First-principles data

Formula	Space group	System	Functional	Remark	Result	experimental value
AlGeP	P3m1	Sn substituting for Ge (next to 1 Al and 3 Ge), 1 in 8	DFT (r2SCAN)	-	calculated largest eigenvalue gap in the neighborhood of the Fermi level 0.683 eV; calculated electronic gap between occupied and empty levels 0.683 eV	-
scandium iodide (ScI₃)	-	Y_Sc in a sheet, 1 of 8 replaced	r2SCAN+D3(BJ)-ATM	-	calculated largest eigenvalue gap in the neighborhood of the Fermi level 2.530 eV; calculated electronic gap between occupied and empty levels 2.530 eV	-
ZnGa₂SSe₃	P1	V_Se⁰ (site 2 of 3), simulation box of 35 atoms	TASK	-	calculated largest eigenvalue gap in the neighborhood of the Fermi level 2.466 eV; calculated electronic gap between occupied and empty levels 2.466 eV	-
alpha-PbO2-type tin dioxide	-	Br_O, 1 of 16 replaced	hybrid DFT (HSE06)	-	calculated largest eigenvalue gap in the neighborhood of the Fermi level 1.777 eV; calculated electronic gap between occupied and empty levels 0.000 eV	SnO2 (Pbcn): band gap = 3.74 eV (film, optical transmission)
calcium metagermanate wollastonite	P1̄	Pt_Ge (site 2 of 3), 1 of 6 replaced	hybrid DFT (HSE06)	-	calculated largest eigenvalue gap in the neighborhood of the Fermi level 1.968 eV; calculated electronic gap between occupied and empty levels 1.915 eV; net spin magnetic moment per cell 2 μ_B; largest atomic spin magnetic moment 0.730 μ_B	-
barium zirconium sulfide (Ba₆ZrS₈)	Fm3̄m	V_S⁰ (6-fold site), simulation box of 30 atoms	MS1	doubtful	calculated largest eigenvalue gap in the neighborhood of the Fermi level 2.364 eV	-
titanium orthosilicate (TiSiO₄)	F4̄3m	Hᵢ⁰, simulation box of 24 atoms	hybrid DFT (HSE06)	-	calculated largest eigenvalue gap in the neighborhood of the Fermi level 5.837 eV; calculated electronic gap between occupied and empty levels 5.837 eV; net spin magnetic moment per cell 1 μ_B; largest atomic spin magnetic moment 0.381 μ_B	-
CoFCl	-	nanosheet	DFT (PBEsol)	-	calculated largest eigenvalue gap in the neighborhood of the Fermi level 0.338 eV; calculated electronic gap between occupied and empty levels 0.338 eV	-
rubidium chloride (RbCl₃)	P1̄	Br_Cl (site 2 of 3), 1 of 18 replaced	WC	-	calculated largest eigenvalue gap in the neighborhood of the Fermi level 2.506 eV; calculated electronic gap between occupied and empty levels 2.506 eV	-
In2Ga2SnO8	C2/m	neutral In-on-Ga antisite, 39-atom cell	SCAN0	-	calculated largest eigenvalue gap in the neighborhood of the Fermi level 4.340 eV; calculated electronic gap between occupied and empty levels 4.340 eV	-
VOF2	Cc	Fe substituting for V, 1 in 8	HISS	doubtful	calculated largest eigenvalue gap in the neighborhood of the Fermi level 3.533 eV	-
rubidium calcium cadmium fluoride (Rb₂CaCdF₆)	Fm3̄m	Heᵢ⁰, simulation box of 40 atoms	DSH	-	calculated largest eigenvalue gap in the neighborhood of the Fermi level 11.06 eV; calculated electronic gap between occupied and empty levels 11.06 eV	-
K2Li2ThS4	C2/m	Se substituting for S (next to 1 Li), 1 in 16	hybrid DFT (HSE06)	-	calculated largest eigenvalue gap in the neighborhood of the Fermi level 3.461 eV; calculated electronic gap between occupied and empty levels 3.461 eV	-
CZTS (Cu₂ZnSnS₄)	I4̄2m	Be_Zn, 1 of 4 replaced	hybrid DFT (HSE06)	-	calculated largest eigenvalue gap in the neighborhood of the Fermi level 1.199 eV; calculated electronic gap between occupied and empty levels 1.199 eV	-
CaPS₃	P2₁/c	Se_S (site 2 of 3), 1 of 24 replaced	hybrid DFT (HSE06)	-	calculated largest eigenvalue gap in the neighborhood of the Fermi level 4.192 eV; calculated electronic gap between occupied and empty levels 4.192 eV	-
francium sodium rhodium fluoride (Fr₂NaRhF₆)	Fm3̄m	-	r2SCAN+rVV10	-	calculated largest eigenvalue gap in the neighborhood of the Fermi level 2.522 eV; calculated electronic gap between occupied and empty levels 2.522 eV	-
K2InBiCl6	R3	Ba substituting for K (site 2 of 2), 1 in 8	DFT (PBEsol)	-	calculated largest eigenvalue gap in the neighborhood of the Fermi level 1.975 eV; calculated electronic gap between occupied and empty levels 0.000 eV	-
2H-WS2	P63/mmc	-	SCAN0	-	calculated largest eigenvalue gap in the neighborhood of the Fermi level 2.362 eV; calculated electronic gap between occupied and empty levels 2.362 eV	band gap = 1.35 eV (2H, single crystal, 300 K, indirect, optical absorption)
GaAl3P2Sb2	Amm2	In substituting for Ga, 1 in 4	PBEsol+D3	-	calculated largest eigenvalue gap in the neighborhood of the Fermi level 0.421 eV; calculated electronic gap between occupied and empty levels 0.421 eV	-
beryllium zinc selenide (BeZnSe₂)	Cm	V_Be⁰ (site 2 of 2), simulation box of 32 atoms	HSE12	-	calculated largest eigenvalue gap in the neighborhood of the Fermi level 3.164 eV; calculated electronic gap between occupied and empty levels 0.000 eV; largest atomic spin magnetic moment 0.364 μ_B	-
potassium neodymium tungstate (KNdW₂O₈)	C2/m	-	DFT (r2SCAN)	doubtful	calculated largest eigenvalue gap in the neighborhood of the Fermi level 2.108 eV; calculated electronic gap between occupied and empty levels 2.108 eV	-
Cd₂SeTe	Cm	V_Te⁰ (site 2 of 2), simulation box of 32 atoms	DFT (r2SCAN)	-	calculated largest eigenvalue gap in the neighborhood of the Fermi level 1.105 eV; calculated electronic gap between occupied and empty levels 1.105 eV	-
indium gallium sulfide (In₃GaS₄)	P2/m	-	DD-RSH-CAM	-	calculated largest eigenvalue gap in the neighborhood of the Fermi level 2.509 eV; calculated electronic gap between occupied and empty levels 2.509 eV	-
Ga₇AlP₆As₂	Cmm2	-	AK13	-	calculated largest eigenvalue gap in the neighborhood of the Fermi level 2.317 eV; calculated electronic gap between occupied and empty levels 2.317 eV	-
beryllium lanthanum chromium sulfide (BeLa₃CrS₇)	P6₃	V_S⁰ (site 1 of 3), simulation box of 24 atoms	DD-r2SCANH	not the ground state	calculated largest eigenvalue gap in the neighborhood of the Fermi level 1.226 eV; calculated electronic gap between occupied and empty levels 0.596 eV; net spin magnetic moment per cell 8 μ_B; largest atomic spin magnetic moment 3.667 μ_B	-
stannite-type copper cadmium tin sulfide	-	Au_Cu, 1 of 8 replaced	sX-LDA	-	calculated largest eigenvalue gap in the neighborhood of the Fermi level 1.283 eV; calculated electronic gap between occupied and empty levels 1.283 eV	undoped Cu2CdSnS4 (tetragonal, I-42m): band gap = 1.4 eV
digallium pentatelluride (Ga₂Te₅)	I4/m	Ru_Ga, 1 of 8 replaced	vdW-DF2	-	calculated largest eigenvalue gap in the neighborhood of the Fermi level 0.395 eV; calculated electronic gap between occupied and empty levels 0.000 eV	Ga2Te5 (I4/m): smallest direct gap = 1.36 eV (film, optical absorption corrected for scattering)
cubic cadmium selenide	F4̄3m	Ga_Cd, 1 of 16 replaced	hybrid DFT (HSE06)	-	calculated largest eigenvalue gap in the neighborhood of the Fermi level 1.302 eV; calculated electronic gap between occupied and empty levels 0.000 eV	undoped CdSe (zincblende, F-43m): band gap = 1.7 eV (300 K)
MgHg3ZnTe5	Cm	neutral Te vacancy (site 4 of 5), 30-atom cell	HISS	-	calculated largest eigenvalue gap in the neighborhood of the Fermi level 0.922 eV; calculated electronic gap between occupied and empty levels 0.922 eV	-
CaH2ZnSiO5	Cc	neutral H vacancy (site 2 of 2), 40-atom cell	DFT (PBEsol)	-	calculated largest eigenvalue gap in the neighborhood of the Fermi level 3.558 eV; calculated electronic gap between occupied and empty levels 0.153 eV	-
barium arsenide (BaAs₂)	Pc	-	hybrid DFT (HSE06)	-	calculated largest eigenvalue gap in the neighborhood of the Fermi level 0.905 eV; calculated electronic gap between occupied and empty levels 0.905 eV	-
In₈PAs₇	Amm2	Fe_In (site 3 of 5), 1 of 16 replaced	r2SCAN+rVV10	-	calculated largest eigenvalue gap in the neighborhood of the Fermi level 0.272 eV; calculated electronic gap between occupied and empty levels 0.272 eV	-